| formula | space group | expt. | functional | volume [Å³ per atom] |
|---|---|---|---|---|
| white tin (Sn) | - | volume = 27.06 Å³/atom (298 K, diffraction) | HSE06 | 27.3 |
| Sc₂RuCo | Fm3̄m | - | SOGGA11 | 16.5 |